Computed values

Crystal	Space group	Case	Theory	Result	lab value
Hf2CAl	Imm2	-	LAK	electronic DOS in a window of about ±0.2 eV centered on the Fermi energy 0.546 states/eV per atom; ⟨v_F⟩ 3.079 10⁵ m/s	-
LaTaN2O	Fmmm	-1% uniaxial deformation along [010]	r²SCAN	volume 13.1 Å^3/atom	-
NiCu2Ti	F-43m	-	GGA-PBEsol	calculated band gap E_g 0.00 eV	-
PbSb2Te4	-	2D slab	GGA-PBEsol	E_vac − E_VBM 5.09 eV	-
Co-Pt-Cu compound CoPtCu	P3m1	keeping the CoNiCu lattice	GGA-PBEsol	mean NN distance 2.396 Å; mean distance between the platinum site and the 12 closest atoms 2.502 Å	-
nickel disilicide (NiSi2)	Fm-3m	-	r²SCAN	electronic DOS in a window of about ±0.2 eV centered on the Fermi energy 0.271 states/eV per atom; ⟨v_F⟩ 6.751 10⁵ m/s	-
SiO2	Pna21	-	HSE06	calculated lowest direct bandgap 7.513 eV	SiO2 (P42/mnm): optical gap = 8.75 eV (single crystal, 290 K, optical absorption threshold)
W3MoS2Se6	P3m1	-	rev-vdW-DF2	calculated lowest direct bandgap 1.175 eV	-